Within MACE-MPA-0 (machine-learned potential), tetragonal Al3Ni4Ti (I4/mmm) is found to have a shear modulus (VRH average) of 57.81 GPa, a VRH Young's modulus of 155.3 GPa, an elastic tensor component C11 of 275.5 GPa, an elastic tensor component C12 of 71.94 GPa, an elastic tensor component C13 of 149.3 GPa and an elastic tensor component C33 of 196.7 GPa.
Within DFT (LDA), tetragonal AlNi8 (I4/mmm) is found to have an average DOS within approximately ±0.2 eV of the Fermi level of 1.489 states/eV per atom, a DOS spin polarization near EF of -46.47 % and a max. atomic spin moment ms of 0.357 μB.
Experimentally, unstrained RuSi0.5Ge0.5 (alloy, P213) has a band gap of 0.2 eV (electrical transport). Within hybrid DFT (HSE06), monoclinic GeRu2Si (P2_1) (constrained to the Fe2SiGe lattice) is found to have a calculated bandgap of 0.59 eV.
Experimentally, unstrained Sr2SnO4 (Cmce) has an optical gap of 4.6 eV (roughly, at an unstated temperature, by optical absorption). Within PBEsol0, Sr2SnO4 (P42/ncm) (+0.5% uniaxial strain along [001]) is found to have a calculated minimum direct band gap of 5.229 eV and a median of the energy distribution of optical transitions of 11.34 eV.
When MnS2 (Pa-3) is measured, the ordered moment is 5 μB (for Mn, 4.2 K). Within rev-vdW-DF2, MnS2 (P-3m1) is found to have an average DOS within approximately ±0.2 eV of the Fermi level of 0.505 states/eV per atom, a Fermi-surface average of vF of 2.501 10⁵ m/s, a DOS spin polarization near EF of -25.21 %, a max. atomic spin moment ms of 2.736 μB, an E_MAE (easy axis > 0) of -0.033 meV per atom and a magnetocrystalline anisotropy energy density (positive for an easy axis) of -0.310 MJ/m³.
trigonal Ga2LaMgNi2 (P-3m1) (under biaxial strain of +2.4% in the (0001) plane) was studied in vdW-DF3-opt2 (remark: doubtful), where its energy relative to the unstrained structure equals 11.74 meV per atom.
orthorhombic SSe3V2 (Pmm2) was studied in rVV10, where its ρ equals 5.064 g/cm^3, its average nearest-neighbour interatomic distance equals 2.475 Å, its unit cell dimension a equals 3.335 Å, its lattice constant b equals 12.62 Å, its lattice parameter c equals 5.777 Å and its mean distance d_avg of the 6 nearest atoms from the V site equals 2.490 Å.
cubic CaO3V (Pm-3m) (constrained to the SrVO3 lattice) was studied in hybrid DFT (HSE06), where its average DOS within approximately ±0.2 eV of the Fermi level equals 0.206 states/eV per atom, its DOS spin polarization near EF equals 100 % and its max. atomic spin moment ms equals 0.915 μB.
trigonal BeHgMg2Te4 (P3m1) was studied in M08-SO, where its calculated minimum direct band gap equals 3.103 eV and its median of the energy distribution of optical transitions equals 7.104 eV.
tetragonal As4CoFe4 (I4/m) was studied in MACE-MPA-0 (machine-learned potential), where its shear modulus (VRH average) equals 41.85 GPa, its VRH Young's modulus equals 105.5 GPa, its elastic tensor component C11 equals 94.46 GPa, its elastic tensor component C12 equals 53.06 GPa, its elastic tensor component C13 equals 60.77 GPa and its elastic tensor component C33 equals 135.3 GPa.
PdHgCu3 (C2/c) was studied in DFT (PBEsol), where its lowest ω_opt(Γ) (< 0 if imaginary) equals 37.89 1/cm.
hexagonal In5NiY3 (P-62m) was studied in hybrid DFT (HSE06), where its formation enthalpy equals -0.61 eV atom⁻¹.
hexagonal Au3Cr (P6_3/mmc) (ferromagnetic alignment) was studied in optB86b-vdW, where its total magnetic moment per atom equals 1.07 μB/atom.
Within r2SCAN+D3(BJ), triclinic C18H16Cl2N4O2Se2 (P-1) is found to have a mh* (harmonic average over directions) of 4.473 mₑ.
Within DFT (r2SCAN), triclinic Cu4GeHg2S4Se4Si (P1) (-2.4% (010) biaxial strain, out-of-plane dimension fixed) is found to have a calculated minimum direct band gap of 0.388 eV.
Within rVV10, orthorhombic GeSSe (Ima2) is found to have a cell volume per atom of 27.8 A^3/atom.